DFT results

orthorhombic Zn3S2Se(100) slab [Imm2], slab thickness = 3.9 Å by DFT (PBEsol) -> IP 5.98 eV
gallium(II) selenide, 2D sheet by PBE+D3(BJ) -> IP 5.82 eV
orthorhombic lanthanum scandium oxide(001) slab [Pnma], slab thickness = 5.6 Å by DFT (PBEsol) -> IP 5.60 eV
w-BN [P63mc], (10-10) surface, 11.0 Å film by DFT (PBE) -> IP 6.53 eV
B1 scandium mononitride(001) slab, slab thickness = 9.0 Å by DFT (PBE) -> IP 3.52 eV
cubic TiPtSi(110) slab [F-43m], slab thickness = 10.4 Å by optB88-vdW -> IP 4.06 eV
trigonal ScGaN2(11-20) slab [P3m1], slab thickness = 10.1 Å by optB86b-vdW -> IP 4.51 eV
wurtzite magnesium telluride(11-20) slab [P6_3mc], slab thickness = 20.5 Å by DFT (LDA) -> IP 6.04 eV
corundum-type indium sesquioxide(0001) slab, slab thickness = 7.3 Å by PBEsol+D3(BJ) -> IP 6.73 eV [experimental value: In2O3 (Ia-3): ionisation energy = 8.15 eV]
rhombohedral CdZnSe2(11-20) slab [R3m], slab thickness = 12.6 Å by DFT (r2SCAN) -> IP 5.99 eV
Ge2SeTe [P21/m], sheet, 2 layers by LDA+SOC (remark: doubtful: the cells may differ in a second way, such as a distortion that only some of them made, so their differences needn't come from the stated change) -> IP 4.49 eV
monoclinic GeSi2N4(010) slab [P2_1/m], slab thickness = 4.4 Å by DFT (PBEsol) -> IP 5.95 eV
molybdenum(IV) selenide, 2D sheet by DFT (LDA) -> IP 5.57 eV
trigonal MoSSe [P3m1], 2D sheet, 3L by DFT (LDA) (remark: doubtful) -> IP 4.89 eV
hexagonal tungsten disulphide [P6_3/mmc], 2D sheet, 3L by DFT (r2SCAN) -> IP 5.31 eV [experimental value: WS2 (R3m): ionisation energy = 5.74 eV (film, 1 layer)]
Bi2Sb2Se3Te3, neutral vacancy on the tellurium sublattice (VTe) (next to 3 Sb) in a sheet, 20 atoms/cell by HSE06@PBE (remark: doubtful) -> IP 4.86 eV
orthorhombic Sn2SSe(100) slab [Pmn2_1], slab thickness = 8.2 Å by DFT (LDA) -> IP 5.31 eV
rock-salt PbTe [Fm-3m], (110) surface, 9.1 Å film by DFT (PBEsol) -> IP 4.73 eV [experimental value: PbTe (Fm-3m): ionisation energy = 5 eV (photoemission threshold)]
Cd2SSe [R3m], (11-20) surface, 8.4 Å film by DFT (PBEsol) -> IP 5.85 eV
orthorhombic In3Al2As2Sb3(100) slab [Imm2], slab thickness = 8.9 Å by DFT (PBE) -> IP 4.71 eV
monoclinic InAlS3 [Cm], 2D sheet, layer number N = 1 by revPBE+D3 (remark: doubtful) -> IP 6.55 eV
gamma-Y2Si2O7 [P21/c], (010) surface, 5.4 Å film by AM05 -> IP 5.86 eV
K2NiF4-type dibarium stannate(001) slab, slab thickness = 13.3 Å by DFT (PBE) -> IP 3.27 eV
Al2Ga2Te2SeS, 2D sheet by PBE+D3 (remark: doubtful) -> IP 5.58 eV
monoclinic Ga3SeS2 [C2/m], 2D sheet, 2L by PBEsol+D3 -> IP 5.73 eV
orthorhombic HgZn4Se4Te(100) slab [Imm2], slab thickness = 8.4 Å by DFT (PBE) -> IP 5.40 eV
CaCl2-type CaBr2 [Pnnm], (001) surface, 10.8 Å film by DFT (PBEsol) -> IP 6.45 eV
orthorhombic Cd4ZnS3Se2(100) slab [Imm2], slab thickness = 6.2 Å by HSE06+D3(BJ) -> IP 6.43 eV
alpha-germanium monoselenide [Pnma], 2D sheet, 2L by rev-vdW-DF2 -> IP 4.72 eV [experimental value: GeSe (orthorhombic layered, Pnma): ionisation energy = 5.48 eV (XPS)]
Hf3Se5S, sheet by DFT (PBE) -> IP 5.66 eV
Sb2Se2Te [R3m], sheet, 3 layers by HSE06@PBE (remark: doubtful) -> IP 5.44 eV
rock-salt silver(I) chloride(001) slab, slab thickness = 8.2 Å by DFT (PBEsol) -> IP 5.39 eV [experimental value: AgCl (Fm-3m): ionisation energy = 6 eV (photoemission threshold)]